First-principles data

MACE-MPA-0 (machine-learned potential) gives ordered MgS0.8Te0.2 [R-3m] a Hill-averaged shear modulus G_H of 38.46 GPa, a Young's modulus (Voigt–Reuss–Hill average) of 96.28 GPa, a stiffness matrix element C11 of 112.2 GPa, a stiffness matrix element C12 of 40.58 GPa, a stiffness matrix element C13 of 37.47 GPa and a stiffness matrix element C33 of 126.9 GPa.

PET-OMAD-S (machine-learned potential) predicts that Hf4NbN5 [R-3m] has a ΔE_f of -1.79 eV atom⁻¹.

PBE gives ZrMoN2 (11-20) [P-6m2] (7.5 Å thin film) (remark: doubtful: it includes the strain energy of another functional's geometry) a surface energy of 1.96 J/m².

HSE06@PBE predicts that a 2D slab of gallium(II) sulfide [R-3m] (3 ML) has a calculated band gap of 2.63 eV. Experimentally, GaS (3-layer polytype, R-3m) has a band gap of 2.55 eV (film, room-temperature photoluminescence).

rev-vdW-DF2 predicts that HfSnSe2Te2 [Pm] has an electronic DOS in a window of about ±0.2 eV centered on the Fermi energy of 0.282 states/eV per atom.

PBE predicts that zirconium at the tantalum position in CrTaSe4 [P-6m2] (1 in every 4 substituted) (remark: doubtful) has an electronic DOS in a window of about ±0.4 eV centered on the Fermi energy of 0.461 states/eV per atom.

r2SCAN+D3(BJ)-ATM predicts that a 2D slab of antimony triselenide [Pnma] (2 ML) has an ionization potential (IP) of 5.13 eV. Experiment gives Sb2Se3 (orthorhombic, Pbnm setting, Pnma) an ionisation energy of 5.13 eV ((100) face, XPS valence band edge and secondary electron cut-off).

r2SCAN gives a 2D slab of ordered Mo0.5W0.5STe (remark: doubtful: the cell and its end members may not have kept one structure) an E_mix (reference: WSTe and MoSTe sheets of the same type) of -3.090 meV per atom.